Crystal; Space group; System; observed; Method; Remark; Top optical phonon [cm⁻¹]
Ti₆Ga₂O; Fm-3m, #225; -; -; DFT-LDA; without LO-TO splitting; 538
Pb₂MgSSe₂; Imm2, #44; +0.75% axial strain in the [100] direction; -; r2SCAN meta-GGA; without LO-TO splitting; 213
BaSrCa₂P₂O; I4mm, #107; +0.5% axial strain in the [001] direction; -; DFT (PBEsol); without LO-TO splitting; 386
SrNi2As2; I4/mmm; +3% biaxial strain in the (100) plane, other dimensions held; -; HSE12s; without LO-TO splitting; 233
α-BaHfP₂O₈; -; under uniaxial strain of +1.5% in the [001] direction, other dimensions fixed; -; DFT (PBEsol); without LO-TO splitting; 1167
Sr₂NBr; R3m, #160; -; -; DFT (PBEsol); without LO-TO splitting; 381
GaAl₂P₂Sb; I-4m2, #119; -; -; PET-MAD-S 1.6+D3(BJ) (machine-learned potential); without LO-TO splitting; 416
rhombohedral KNbO₃; R3m, #160; -0.75% axial strain in the [1-100] direction; unstrained KNbO3 (R3m): highest zone-centre phonon = 600 cm⁻¹ (A1(TO) frequency); r2SCAN meta-GGA; without LO-TO splitting; 602
MoPd₃; R-3m, #166; +4.5% [1-100]/[11-20] shear strain; -; EAM (force field); without LO-TO splitting; 205
Ag₂CdSiSe₄; I-42m, #121; -0.5% axial strain in the [001] direction; -; HSE06 hybrid DFT; without LO-TO splitting; 417
In₃AuAs₄; I-42m, #121; -; -; HSE06 hybrid DFT; without LO-TO splitting; 213
ceria (CeO₂); -; -; highest zone-centre phonon = 465 cm⁻¹ (fluorite); optPBE-vdW; without LO-TO splitting; 419
ZrTa2TiSi2; Cm; -; -; DFT (PBEsol); without LO-TO splitting; 421
Mg₂Zn₂OTe₃; Cm, #8; -; -; DFT (PBEsol); without LO-TO splitting; 590
Sn₅SSe₄; C2/m, #12; -; -; r2SCAN meta-GGA; without LO-TO splitting; 170
Sc3As2S; P-3m1; +1.2% biaxial strain in the (0001) plane; -; HSE06 hybrid DFT; without LO-TO splitting; 288
Cs₂KZrOF₅; I4mm, #107; -; -; HSE06 hybrid DFT; without LO-TO splitting; 775
Mg₅ZnS₂Te₄; P3m1, #156; +1.2% (0001) biaxial strain; -; r2SCAN meta-GGA; without LO-TO splitting; 371
Rb₂GeF₂Cl₄; I4/mmm, #139; -; -; DFT (PBEsol); without LO-TO splitting; 583
In₄NAs₃; P3m1, #156; at 1.5 GPa; -; MACE-MPA-0 (machine-learned potential); without LO-TO splitting; 510
BaAlZn2Ga2; P-3m1; -; -; PET-OMat-S (machine-learned potential); without LO-TO splitting; 181
stannite Cu₂CdSnS₄; I-42m, #121; -; -; BEEF-vdW; without LO-TO splitting; 318
Ca₂LaY; P4mm, #99; -; -; HSE06 hybrid DFT; without LO-TO splitting; 159
Hf₂CSi; Pmn2₁, #31; -; -; PET-OMat-S (machine-learned potential); without LO-TO splitting; 579
Mg2Sc; Fd-3m; -; -; r2SCAN meta-GGA; without LO-TO splitting; 398
ZrPdIn; P63/mmc; -; -; HSE06 hybrid DFT; without LO-TO splitting; 245
emplectite (CuBiS₂); -; -; -; DFT (PBEsol); without LO-TO splitting; 324
SbNO; Cc, #9; +0.5% (001) biaxial strain; -; HSE06 hybrid DFT; without LO-TO splitting; 928
Y2Ir2Cu; Immm; -; -; HSE06 hybrid DFT; without LO-TO splitting; 206
Ba₂CuAgCd₂S₅; Cm, #8; +0.75% (001) biaxial strain; -; DFT (PBEsol); without LO-TO splitting; 299
F; I4/m; at 0.5 GPa; -; r2SCAN+D3(BJ); without LO-TO splitting; 1030
CaSnZnSb₂; Cmc2₁, #36; -; -; DFT (PBEsol); without LO-TO splitting; 161